{"compound": "CoCu", "space_group": "P6̄m2, hexagonal", "system": "(112̄0) surface plane, thickness t = 8.6 Å", "method": "RPBE", "remark": "doubtful", "spin polarization near EF [%]": -64.54}
{"compound": "Cu₃Ga", "space_group": "P6₃/mmc, hexagonal", "system": "(0001) surface plane, thickness t = 6.4 Å", "method": "r2SCAN meta-GGA", "remark": "doubtful: it includes the strain energy of another functional's geometry", "specific surface energy [J/m2]": 1.34}
{"compound": "t-ZrO₂", "system": "(100) surface plane, thickness t = 9.1 Å", "method": "HSE06@PBE", "electron affinity (EA) [eV]": 1.52, "expt.": "ZrO2 (phase not stated): electron affinity 2.4 eV"}
{"compound": "NbNi₂Al", "space_group": "Fm3̄m, cubic", "system": "(110) surface plane, thickness t = 4.2 Å", "method": "DFT-LDA", "average DOS within approximately ±0.2 eV of the Fermi level [states/eV per atom]": 0.806}
{"compound": "Al₂Cu", "space_group": "Immm, orthorhombic", "method": "GGA-PBEsol", "volume [A^3/atom]": 14.3, "expt.": "Al2Cu (I4/mcm): volume 14.96 Å³/atom (diffraction)"}
{"compound": "Ni₃Si", "space_group": "Pm3̄m, cubic", "method": "RPBE", "average band velocity magnitude at EF [10⁵ m/s]": 1.656}
{"compound": "PtPdSi₂", "space_group": "Pmc2₁, orthorhombic", "method": "PET-OMAD-S (machine-learned potential)", "volume [A^3/atom]": 14.7}
{"compound": "rock-salt InN", "space_group": "Fm3̄m, cubic", "system": "(001) surface plane, thickness t = 4.7 Å", "method": "GGA-PBE", "remark": "doubtful", "average DOS within approximately ±0.2 eV of the Fermi level [states/eV per atom]": 0.114}
{"compound": "FePt", "space_group": "R3̄m, rhombohedral", "system": "(112̄0) surface plane, thickness t = 8.1 Å", "method": "GGA-PBEsol", "average DOS within approximately ±0.2 eV of the Fermi level [states/eV per atom]": 0.891, "spin polarization near EF [%]": -57.71, "maximum atom-resolved spin moment [μB]": 3.079}
{"compound": "ZnCd7S2Se2Te4", "space_group": "Pm", "method": "HSE03", "calculated bandgap [eV]": 0.86}
{"compound": "Hf2ZrSTe5", "space_group": "Cm", "method": "r²SCAN+D3(BJ)", "formation enthalpy [eV/atom]": -1.14}
{"compound": "ordered In₀.₅Al₀.₅As₀.₅Sb₀.₅", "space_group": "P3m1, trigonal", "system": "neutral vacancy on the arsenic sublattice, 36-atom supercell, elemental reference states", "method": "LAK", "remark": "doubtful: it includes the strain energy of another functional's geometry", "ΔEf [eV]": 1.79}
{"compound": "Mg₂Be₄P₃N", "space_group": "Cm, monoclinic", "system": "(010) surface plane, thickness t = 7.0 Å", "method": "GGA-PBEsol", "average nearest-neighbor distance ⟨dNN⟩ [Å]": 1.987, "film thickness measured between the outermost atomic centers [Å]": 6.070, "smallest interatomic separation [Å]": 1.656}
{"compound": "ordered W₀.₅Mo₀.₅GeSi", "space_group": "C2/m, monoclinic", "system": "(110) surface plane, thickness t = 12.0 Å", "method": "GGA-PBEsol", "calculated bandgap [eV]": 0.00}
{"compound": "ordered LiTa₀.₅Nb₀.₅O₃", "space_group": "R3̄, rhombohedral", "system": "(112̄0) surface plane, thickness t = 10.4 Å", "method": "GGA-PBE", "remark": "doubtful: the cells may differ in a second way, such as a distortion that only some of them made, so their differences needn't come from the stated change", "ionization potential (IP) [eV]": 6.83}
{"compound": "maslovite (PtBiTe)", "method": "r2SCAN meta-GGA", "a [Å]": 6.724}
{"compound": "wurtzite ZnSe", "space_group": "P6₃mc, hexagonal", "system": "(112̄0) surface plane, thickness t = 6.1 Å", "method": "PBEsol+D3(BJ)", "electron affinity (EA) [eV]": 3.66, "expt.": "ZnSe (cubic, F-43m): electron affinity 4.09 eV"}
{"compound": "HgS", "space_group": "P3₂21, trigonal", "system": "bismuth-for-sulfur substitution, site fraction 1/12", "method": "PBE+D3", "remark": "doubtful: it includes the strain energy of another functional's geometry", "substitutional energy [eV]": 1.49}
{"compound": "ordered W₀.₅Mo₀.₅S₂", "space_group": "P3̄m1, trigonal", "method": "PBE+D3(BJ)", "calculated largest Eg near the Fermi energy [eV]": 0.791, "calculated energy separation between the highest filled and lowest empty states [eV]": 0.791, "expt.": "W0.5Mo0.5S2 (alloy, P63/mmc): band gap 1.4 eV (photoluminescence at ambient conditions)"}
{"compound": "beta-Sn₃N₄", "method": "GGA-PBE", "a [Å]": 8.940, "c-axis length [Å]": 3.470}
{"compound": "In₂HfSiO₇", "space_group": "Cm, monoclinic", "method": "GGA-PBE", "average distance d_avg from Hf to the 5 nearest atoms [Å]": 2.024, "average distance d_avg from Si to the 5 nearest atoms [Å]": 1.905}
{"compound": "LaTaO₄", "space_group": "C2/m, monoclinic", "system": "(110) surface plane, thickness t = 7.7 Å", "method": "revPBE", "ionization potential (IP) [eV]": 6.02}
{"compound": "ordered Cs₃Cd₀.₅Zn₀.₅Br₅", "space_group": "I4̄2m, tetragonal", "system": "neutral cesium self-interstitial, 36-atom supercell", "method": "PBE+D3(BJ)", "total spin moment ms of the cell [μB]": 1, "maximum atom-resolved spin moment [μB]": 0.493}
{"compound": "CsCl-type RuSi", "system": "(110) surface plane, thickness t = 8.2 Å", "method": "DFT-LDA", "remark": "doubtful", "average DOS within approximately ±0.2 eV of the Fermi level [states/eV per atom]": 0.482}